First-principles data

At the MS-B86bl level, monoclinic Ti$_{2}$Si$_{2}$O$_{7}$ (C2/m) ([010] axis strained uniaxially by +2.25%) shows a calculated energy gap of 0.0 eV.

According to r2SCAN+SOC, KTiCl3 (P63/mmc) has an electronic density of states near the Fermi level (within about 0.2 eV) of 0.412 states/eV per atom, a largest local magnetic moment (spin contribution) of 0.917 μB and a highest atom-resolved orbital moment m$_{L}$ in absolute value of 0.016 μB.

According to r2SCAN+D3(BJ), trigonal V$_{2}$Sn$_{3}$S$_{6}$Se$_{4}$ (P3m1) has a net spin moment of 0.1 Bohr magnetons per atom.

At the rSCAN level, orthorhombic Mn$_{3}$B$_{4}$ (Immm) shows an electronic density of states near the Fermi level (within about 0.2 eV) of 0.280 states/eV per atom, a spin polarisation near the Fermi level of 7.62 % and a largest local magnetic moment (spin contribution) of 2.554 μB. In the lab, it shows an ordered moment of 2.92 μB (orthorhombic, for Mn, 4.2 K, Mn I site).

At the r2SCAN level, orthorhombic BaSr$_{3}$SeTe$_{3}$ (Amm2) ((010) in-plane biaxial strain of -1%) shows a hole effective mass m$_{h}$* harmonically averaged over directions of 0.450 m_e, a strain energy of 2.349 meV/atom and an avg. in-plane stress (+ = tension) of -0.988 GPa.

At the AM05 level, cubic Sr$_{2}$BiTaO$_{6}$ (Fm-3m) shows a minimum optical phonon frequency ω$_{min}$ at the Γ point (imaginary modes negative) of -203.9 cm-1.

According to r2SCAN, rhombohedral Rh$_{3}$Zn$_{2}$ (R-3m) has an atomic volume of 14 Å3/atom.

At the r2SCAN level, trigonal In$_{3}$Ag$_{2}$Co$_{2}$Sb$_{3}$ (P3m1) (8 GPa) shows an atomic volume of 20 Å3/atom.

At the PBEsol+SOC level, cubic TiAg (Pm-3m) shows a calculated energy gap of 0.0 eV.

At the r2SCAN level, rhombohedral VIn$_{3}$O$_{6}$ (R3) ((0001)-layered antiferromagnetic order) shows a net spin moment of 0.0 Bohr magnetons per atom.

At the r2SCAN level, monoclinic CdMnTe$_{2}$ (Cm) ((001) in-plane biaxial strain of +2%) shows an electron effective mass m* of 0.16 m_e.

At the SevenNet-l3i5 (machine-learned potential) level, rhombohedral Cd$_{3}$Al$_{2}$S$_{5}$Se (R3) shows an atomic volume of 26 Å3/atom.

According to EAM (force field), orthorhombic Ta$_{11}$W (Cmmm) has a B$_{0}$ of 201 GPa.

At the LDA level, hexagonal MoSe$_{2}$ (P-6m2) (1 GPa) shows an electron effective mass m* of 0.54 m_e. Measurements on MoSe2 (1H monolayer, P63/mmc) find an electron mass of 0.8 m_e (monolayer, temperature dependence of Shubnikov-de Haas oscillation amplitude).

At the SCAN level, antifluorite Rb$_{2}$O (1 GPa) shows a calculated smallest direct gap of 2.607 eV.

At the PET-OMat-S (machine-learned potential) level, tetragonal HfTiMoPd (P4mm) ((001) in-plane biaxial strain of +2.4%) shows an atomic volume of 18 Å3/atom.